DFT results

wurtzite CuCl(112̄0), 7.6 Å thick film by DFT-PBE -> ionization energy 5.07 eV
Sn₂GeN₄ [P2₁/m, monoclinic] by DFT (r2SCAN) (remark: doubtful) -> hole mass (harmonic mean over directions) 5.182 m_e
CaCd2P2 [P-3m1], (11-20) surface, 6.5 Å film by PBE0@PBE -> computed smallest direct gap 1.746 eV; vs lab value: bulk CaCd2P2 (P-3m1): band gap = 1.58 eV (powder, photoluminescence)
HfTiS4 [P2/m], sheet, 1 layer by PBE+D3(BJ) -> hole mass (harmonic mean over directions) 0.188 m_e
Ga3Al2Sb5 [I-4m2], (100) surface, 4.4 Å film by PBE+D3(BJ) -> computed band gap 1.12 eV; vs lab value: Al0.4Ga0.6Sb (alloy, F-43m): band gap = 1.16 eV (300 K, cast ingot, p-type 8.6e17 to 2.8e18 cm-3, optical)
TiGeSi [F222], (110) surface, 4.2 Å film by DFT (LDA) -> work function 3.95 eV
Hg3Zn2SeTe4 [Cm], neutral Cu interstitial, 30-atom cell by DFT-PBEsol -> largest shift of a host atom 2.062 Å
Pd [Fm-3m], neutral Pd interstitial, 27-atom cell, from the pure elements by DFT (LDA) -> defect formation energy 7.02 eV
Ga₂AlP₂As [P3m1, trigonal] by DFT (r2SCAN) -> lattice constant a 3.910 Å, lattice constant c 9.572 Å
CdAs2 [I4122], neutral As-on-Cd antisite, 24-atom cell by DFT-PBEsol -> mean outward shift of the defect site's first shell of neighbours -0.014 Å, largest shift of a host atom 0.057 Å
InGa4P2As3 [R3m] by rSCAN -> computed widest gap near the Fermi level 0.624 eV, computed gap between filled and empty levels 0.624 eV
Mg₂ZnPd intermetallic [Fm3̄m, cubic], (1 1 0) facet, 6.9 Å thick film by DFT (r2SCAN) -> work function 3.99 eV
Ga2AlP3 [P3m1], (11-20) surface, 3.9 Å film by HSE06@PBE -> computed band gap 2.72 eV
GeSb₂S₂Te₂ [R3m, rhombohedral], neutral Sb vacancy defect (next to 6 Te), 28-atom cell, chemical potentials of the pure elements by MACE-MPA-0 (machine-learned potential) (remark: doubtful: it includes the strain energy of another functional's geometry) -> defect formation energy 0.51 eV
HfVO₄ (hafnium vanadium oxide) [Pc, monoclinic] by SCAN -> largest spin moment on one atom 1.009 μB
Mn₂O₃ (manganese oxide) [Ia3̄, cubic], neutral interstitial Cu, calculated in a cell of 40 atoms by BLYP -> net spin moment of the cell 64.99 μB, largest spin moment on one atom 3.797 μB
In₂GaAlN₄ (indium gallium aluminum nitride) [I4̄, tetragonal], Cd dopant on a Ga site, site fraction 1/4 by DFT (LDA) (remark: doubtful) -> net spin moment of the cell 0.000 μB, largest spin moment on one atom 0.000 μB
HfTiSi2 [P21/m], (010) surface, 3.7 Å film by revPBE -> density of states within about 0.2 eV of the Fermi level 0.705 states/eV per atom
LaRuSi (lanthanum ruthenium silicide) [P4/nmm, tetragonal], Ni dopant on a Ru site, site fraction 1/8 by PET-OMat-S (machine-learned potential) -> substitution energy 0.46 eV
w-BN(101̄0), 6.6 Å thick film by DFT-PBE -> mean distance to the nearest neighbour 1.424 Å, distance between the film's outermost nuclei 8.095 Å, shortest distance between two atoms 1.424 Å
InSbTe₃ [R3m, rhombohedral] by PBEsol+D3(BJ) (remark: doubtful: it includes the strain energy of another functional's geometry) -> energy of formation -0.16 eV/atom
ZrSiC₂ [P6₃mc, hexagonal] by DFT-PBE -> hole mass (harmonic mean over directions) 0.677 m_e
Si₃Ge [P4̄m2, tetragonal] by SevenNet-0 (machine-learned potential) -> volume 21.1 Å³/atom
Sn₂S₃Se [P2₁/m, monoclinic], ultrathin sheet, number of layers: 2 by HSE06@PBE -> computed smallest direct gap 1.785 eV